First-principles data

GGA-PBE predicts that In3Mg in Pmmn has a volume per atom of 25.8 Å³/atom.

Measurements on KF (Fm-3m) find a volume of 19.11 Å³/atom (diffraction). r2SCAN meta-GGA gives potassium fluoride in Fm-3m a volume per atom of 18.9 Å³/atom.

r2SCAN meta-GGA predicts that Bi2Pb3Te6 in R-3m has a volume per atom of 35.2 Å³/atom.

r2SCAN meta-GGA predicts that Be5Re3Hf4 in P63/mmc has a volume per atom of 14.8 Å³/atom.

r2SCANh predicts that BeBaGe2S6 in P1 has a volume per atom of 22.3 Å³/atom.

r2SCAN+D4 gives 2H-tungsten ditelluride a volume per atom of 26.7 Å³/atom.

r2SCAN meta-GGA predicts that RhRuLa2Ge2 in P-4m2 has a volume per atom of 22.1 Å³/atom.

GGA-PBE gives Pd9Se in Cmmm a volume per atom of 16.0 Å³/atom.

r2SCAN+U gives Mn4SrO5 in P-1 a volume per atom of 12.1 Å³/atom.

r2SCAN+U gives Be5Co3O8 in C2 a volume per atom of 8.5 Å³/atom.

r2SCAN meta-GGA gives AlPt2Ca2 in C2/c a volume per atom of 21.3 Å³/atom.

r2SCAN meta-GGA gives NaCa2TiO4 in Cmmm a volume per atom of 12.4 Å³/atom.

When MgCl2 (P-3m1) is measured, the volume is 22.68 Å³/atom (diffraction). r2SCANh gives magnesium chloride in P-31m a volume per atom of 21.2 Å³/atom.

When Ag2HgSI2 (Cmc21) is measured, the volume is 30.60 Å³/atom (diffraction). r2SCAN meta-GGA gives Ag2HgSI2 in C2221 a volume per atom of 31.2 Å³/atom.

r2SCAN meta-GGA predicts that WNbC in R3m has a volume per atom of 13.2 Å³/atom.

HSE06 hybrid DFT gives Ga5Dy7Ba18O36 in P321 a volume per atom of 16.5 Å³/atom.

r2SCAN meta-GGA gives MnZnO3 in R3c a volume per atom of 9.4 Å³/atom.

r2SCAN+rVV10 predicts that NaSnC8 in P-3m1 has a volume per atom of 13.9 Å³/atom.

r2SCAN meta-GGA gives calcium uranate in Cmmm (spin-restricted) a volume per atom of 14.8 Å³/atom.

r2SCAN meta-GGA predicts that AuLa2N in P63/mmc has a volume per atom of 23.4 Å³/atom.

GGA-PBE gives LiNa8Te in Cmcm a volume per atom of 34.0 Å³/atom.

r2SCAN meta-GGA predicts that CoVTa2 in Fm-3m has a volume per atom of 14.9 Å³/atom.

GGA-PBE predicts that Re3S2Cl5 in I-4 has a volume per atom of 35.2 Å³/atom.

r2SCAN meta-GGA gives Fe2CoPdN in P4/mmm a volume per atom of 11.2 Å³/atom.